Calculated properties

According to r2SCAN, Hf2C (#227) has a volume of 16.4 Å³ per atom.
At the r2SCAN level, TlZr2AsS2 (R-3m) shows a volume of 24.8 Å³ per atom.
At the r2SCAN+rVV10 level, Sn2TeI2 (R-3m) shows a volume of 37.3 Å³ per atom.
According to revTPSS, Hf2Sb2N (P-3m1) has a volume of 19.8 Å³ per atom.
According to HSE06, Ba3Fe2TiO9 (P63mc) has a volume of 12.9 Å³ per atom.
According to r2SCAN+rVV10, Zn2InAl3Se8 (#81) has a volume of 24.6 Å³ per atom.
At the r2SCAN+rVV10 level, Cs3BiSe4 (#14) shows a volume of 38.5 Å³ per atom.
According to r2SCAN+rVV10, Sn3(SO4)2(SeO4)4 (#147) has a volume of 13.4 Å³ per atom.
According to r2SCAN, KUO3 (Pm-3m) has a volume of 15.9 Å³ per atom.
According to r2SCAN, Ca20Si8O33(CO3)3 (#1) has a volume of 13.3 Å³ per atom.
According to r2SCAN, TlGaO2 (#2) has a volume of 15.3 Å³ per atom.
Experiment gives AlBO3 (R-3c) a volume of 7.91 Å³/atom (diffraction). At the r2SCAN+rVV10 level, calcite-type AlBO3 shows a volume of 7.8 Å³ per atom.
According to r2SCAN, ZrRe4N8 (#194) has a volume of 11.5 Å³ per atom.
According to r2SCAN+rVV10, Sc2TeO6 (#150) has a volume of 11.8 Å³ per atom.
According to r2SCAN, Sc2MoSi2 (#71) has a volume of 17.3 Å³ per atom.
At the r2SCANh level, GdCd7Zn8AsTe7Se8 (#160) shows a volume of 28.7 Å³ per atom.
At the r2SCAN level, Hf3NbC4 (#221) shows a volume of 12.1 Å³ per atom.
According to r2SCAN+rVV10, NaGdGe30Te24Se8 (#8) has a volume of 26.6 Å³ per atom.
According to r2SCAN+rVV10, Ni12Ge3Se2 (#119) has a volume of 12.2 Å³ per atom.
According to r2SCAN+rVV10, CsSc2Sb2 (#139) has a volume of 36.5 Å³ per atom.
In experiments on ZnGeP2 (I-42d), the volume is 20.05 Å³/atom (diffraction). At the r2SCAN level, chalcopyrite ZnGeP2 (I-42d) shows a volume of 19.9 Å³ per atom.
According to r2SCAN, Hf3CuBe5 (P-62m) has a volume of 13.4 Å³ per atom.
At the r2SCAN+rVV10 level, K4O(SO4) (Cmc21) shows a volume of 18.9 Å³ per atom.
At the r2SCAN+rVV10 level, KBa6SrBi3Te3 (#146) shows a volume of 40.8 Å³ per atom.
Experiment gives MoIr3 (P63/mmc) a volume of 14.29 Å³/atom (diffraction). According to r2SCAN, MoIr3 (#194) has a volume of 14.4 Å³ per atom.
At the HSE06 level, Ca3Cu12NiO16 (#42) shows a volume of 10.7 Å³ per atom.
According to r2SCAN, Ni2SiP3 (#4) has a volume of 13.7 Å³ per atom.
According to r2SCAN, Na2Mg5Al18O32F2 (#12) has a volume of 9.6 Å³ per atom.
At the r2SCAN+rVV10 level, LaGa3Te6 (#140) shows a volume of 32.6 Å³ per atom.
When HfSiO4 (I41/amd) is measured, the volume is 10.73 Å³/atom (diffraction). According to HSE06, HfSiO4 (#141) has a volume of 10.8 Å³ per atom.
At the HSE06 level, Mg4Ni3Ga2O10 (#5) shows a volume of 9.6 Å³ per atom.
When LaCoGe (P4/nmm) is measured, the volume is 20.60 Å³/atom (diffraction). At the r2SCAN level, LaCoGe (#129) shows a volume of 21.1 Å³ per atom.